Computed values

Calculations on ordered HfSe1.5Te0.5 (P-3m1) (P-3m1 ordering, 12% unlike pairs) with PET-MAD-S 1.6 (machine-learned potential) (remark: doubtful: it includes the strain energy of another functional's geometry) yield an energy difference ΔE with respect to the P3m1 arrangement having 25% dissimilar-atom pairs of 0.013 meV atom⁻¹.
Calculations on AlB2-type yttrium diboride (-3% axial strain in the [11-20] direction) with PET-MAD-S 1.6 (machine-learned potential) yield a lowest zone-center optical phonon frequency (negative if imaginary) of 321.3 1/cm.
With LDA, we obtain for PbCd4S5 (I4/mmm) a heat of formation of -0.58 eV per atom.
Calculations on Hf2ZrTiSi4 (Pm) with PBE yield a near-Fermi-level density of states (DOS, window half-width ≈ 0.2 eV) of 0.264 states/eV per atom.
Calculations on Ge2VSbTe5 (P3m1) (-2.25% biaxial strain in the (0001) plane) with SCAN yield a magnetic moment per atom of 0.24 μB/atom.
Calculations on cubic barium titanate (Pm-3m) with HSE03 yield a calculated minimum direct energy gap of 3.087 eV. Experimentally, it has a band gap of 3.41 eV (thermal gap from high-temperature equilibrium conductivity (above 600 C), conductivity minimum vs PO2).
With GFN1-xTB (tight binding), we obtain for GeSi3C3Sn (P3m1) (pressure: 4.5 GPa) an average volume per atom of 13.7 Å^3/atom.
With PBE, we obtain for Y2ReO5 (P4/n) a direction-averaged hole mass mh (harmonic mean) of 1.773 mₑ.
With r²SCAN, we obtain for MgSnGe2O7 (C2) a mass per unit volume of 4.945 g/cm³, a mean distance to the closest neighbouring atom of 1.802 Å, a cell parameter a of 6.548 Å, a unit cell dimension b of 8.587 Å, a cell parameter along the c axis of 4.912 Å and a lattice angle β of the conventional cell of 103.3 degrees.
With PBE, we obtain for TaTiMo2 (P2/m) a near-Fermi-level density of states (DOS, window half-width ≈ 0.2 eV) of 1.173 states/eV per atom, a ⟨vF⟩ of 3.861 10⁵ m/s, a direction-averaged Drude plasma frequency of 6.576 eV and an orientationally averaged ρλ figure of merit of 5.715 10⁻¹⁶ Ω m².
Calculations on Be3CdS2Te2 (R3m) with PBE yield an electron band mass of 0.27 mₑ.
With PBEsol, we obtain for ordered In0.25Ga0.25Al0.5N (Cm) ((001) biaxial strain, ε = -2%) a first-shell Al bond distance (max.) of 1.979 Å and a strain perpendicular to the (001) plane of 1.596 %.
With rev-vdW-DF2, we obtain for Cd2Ga2O5 (P-3m1) (pressure: 4 GPa) an average volume per atom of 11.4 Å^3/atom.
Calculations on Au3Ga3Sn2 (Pmm2) with PBE yield a heat of formation of -0.04 eV per atom.
With LDA, we obtain for rutile germanium dioxide (+6.75% shear, axes [100] and [001]) a total energy per atom referenced to zero strain of 18.46 meV atom⁻¹ and a τ of 9.175 GPa.
Calculations on Zn2HfSnO6 (R3) ((10-10) biaxial strain, ε = -1.6%) with PBE yield an average volume per atom of 11.6 Å^3/atom.
Calculations on ordered Al0.25In0.75P0.25As0.75 (Pm) with LAK yield an electron band mass of 0.08 mₑ.
With PBEsol, we obtain for 8H-silicon carbide ((10-10) biaxial strain, ε = -1.5%) a cell parameter along the c axis of 19.85 Å, a mass per unit volume of 3.296 g/cm³, a mean distance to the closest neighbouring atom of 1.868 Å, a smallest first-neighbour distance of silicon of 1.866 Å, a first-shell Si bond distance (max.) of 1.882 Å and a strain perpendicular to the (10-10) plane of 0.552 %. Measurements on unstrained SiC (8H, P63mc) find a = 3.078, c = 20.108 Å. Measurements on unstrained SiC (phase not stated) find a density of 3.2 g/cm³ (fiber).
Calculations on Sc2InAlO6 (P-6m2) (on the lattice of Sc2GaAlO6) with mBJ yield a calculated band gap of 4.79 eV.
Calculations on Co3Fe2O6 (Pnnm) with PBE+U yield a largest single-site spin moment (m_max) of 4.150 Bohr magnetons.
With GFN1-xTB (tight binding), we obtain for Ga5AlAs6 (R3) (+3.6% biaxial strain in the (0001) plane) a total energy per atom referenced to zero strain of 21.77 meV atom⁻¹ and an average in-plane stress (σxx + σyy)/2 (tensile > 0) of 3.870 GPa.
With PBE+U, we obtain for tausonite (strontium titanate) a calculated minimum direct energy gap of 2.551 eV. Measurements on it find a smallest direct gap of 3.77 eV (cubic perovskite, single crystal, 300 K, spectroscopic ellipsometry).
With GW (G0W0 from PBEsol), we obtain for Cs2Se (P63/mmc) a calculated band gap of 3.15 eV.
Calculations on ordered Sn0.5Ge0.5Te (P4/mmm) ((001) biaxial strain, ε = +1%) with r²SCAN yield an average volume per atom of 30.1 Å^3/atom.
Calculations on zirconium silicate (P-4m2) with HSE06 yield a calculated band gap of 3.80 eV. As measured, ZrSiO4 (I41/amd) has a band gap of 7.1 eV (estimate from synchrotron-excited luminescence spectra).
With r2SCAN+rVV10, we obtain for B2NP (P-6m2) a lowest zone-center optical phonon frequency (negative if imaginary) of -200.7 1/cm.
With PBEsol, we obtain for LiSrTiH6 (F-43m) a largest single-site spin moment (m_max) of 0.725 Bohr magnetons.
Calculations on copper ((001) biaxial strain, ε = +0.8%) with PBE yield an average volume per atom of 12.1 Å^3/atom. In experiments on unstrained Cu (Fm-3m), the volume is 11.81 Å³/atom (diffraction).
Calculations on Si3CGe2 (P3m1) with PBEsol yield a cell parameter a of 3.643 Å, a cell parameter along the c axis of 9.113 Å, a mass per unit volume of 3.828 g/cm³, a mean distance to the closest neighbouring atom of 2.152 Å, a smallest first-neighbour distance of carbon of 1.904 Å and a first-shell C bond distance (max.) of 1.904 Å.
With LDA, we obtain for InFeO3 (R-3c) a near-Fermi-level density of states (DOS, window half-width ≈ 0.2 eV) of 0.584 states/eV per atom, a spin polarisation in the vicinity of the Fermi level of -44.83 % and a largest single-site spin moment (m_max) of 1.870 Bohr magnetons.
Calculations on ordered Hf0.5Ti0.5O2 (Pmmm) (-0.75% axial strain in the [010] direction) with PET-OMat-S (machine-learned potential) yield an average volume per atom of 11.7 Å^3/atom.
Calculations on a sheet of PbCl2 (-0.5% uniaxial strain along a shortest lattice vector) with HSE06 yield a calculated band gap of 4.05 eV.